formula	space group	system	measured	theory	remark	result
rhombohedral SbAsN<sub>6</sub>	R3	+1.5% uniaxial strain along [11-20], other dimensions held	-	PET-OMAD-S (machine-learned potential)	-	energy difference ΔE with respect to the unstrained lattice 0.842 meV atom⁻¹; uniaxial stress σ (positive in tension) 1.535 GPa
tetragonal CaTi<sub>2</sub>Ir<sub>2</sub>	I4/mmm	-	-	rMS-RPBEl	-	average volume per atom 19.5 Å³/atom
rhombohedral Na<sub>5</sub>CuSbAs	R3m	-	-	r²SCAN	-	formation energy from the elements -0.46 eV/atom
orthorhombic Mg<sub>2</sub>ZnO<sub>3</sub>	Cmc2<sub>1</sub>	-	-	r²SCAN	-	Tr(κ<sub>L</sub>)/3 at room temperature 29.05 W m⁻¹ K⁻¹; κ<sub>l</sub>,avg (300 K, no isotope scattering) 30.84 W m⁻¹ K⁻¹
tetragonal NbVAu<sub>2</sub>	P4/mmm	-	-	optPBE-vdW	without LO-TO splitting	maximum zone-center phonon frequency (no LO-TO splitting) 193 1/cm
hexagonal AgNi<sub>2</sub>In	P6<sub>3</sub>/mmc	-	-	r²SCAN+rVV10	doubtful: the average over energy may be far from the value at the Fermi level itself, and can even change the other way	mean density of states in a window of roughly ±0.2 eV centred on E<sub>F</sub> 0.613 states/eV per atom
In2Ga3P3Bi2	R3m	-	-	GGA-PBEsol	-	formation energy from the elements -0.05 eV/atom
tetragonal Li<sub>2</sub>O	P4<sub>2</sub>/mnm	+3% biaxial strain in the (001) plane	unstrained Li2O (antifluorite, Fm-3m): highest zone-centre phonon 520 cm⁻¹ (powder, Raman spectroscopy)	GGA-PBEsol	without LO-TO splitting	maximum zone-center phonon frequency (no LO-TO splitting) 655 1/cm
trigonal Cu<sub>2</sub>AlGaO<sub>4</sub>	P-3m1	1 + 1 superlattice	-	PET-MAD-S 1.6 (machine-learned potential)	-	average volume per atom 10.4 Å³/atom
tetragonal V<sub>4</sub>CrFe	P4/mmm	+1% biaxial strain in the (001) plane	-	r²SCAN	-	lowest q = 0 optical phonon frequency ν<sub>opt</sub> (minus sign if imaginary) 107.6 1/cm
SnSiO4	P2/c	-	-	PET-OMat-S (machine-learned potential)	-	lowest q = 0 optical phonon frequency ν<sub>opt</sub> (minus sign if imaginary) 146.9 1/cm; Tr(κ<sub>L</sub>)/3 at room temperature 15.61 W m⁻¹ K⁻¹; κ<sub>l</sub>,avg (300 K, no isotope scattering) 16.07 W m⁻¹ K⁻¹
tetragonal VAu	P4/nmm	at 8 GPa	-	GGA-PBEsol	-	total magnetic moment per atom 0.17 μ_B/atom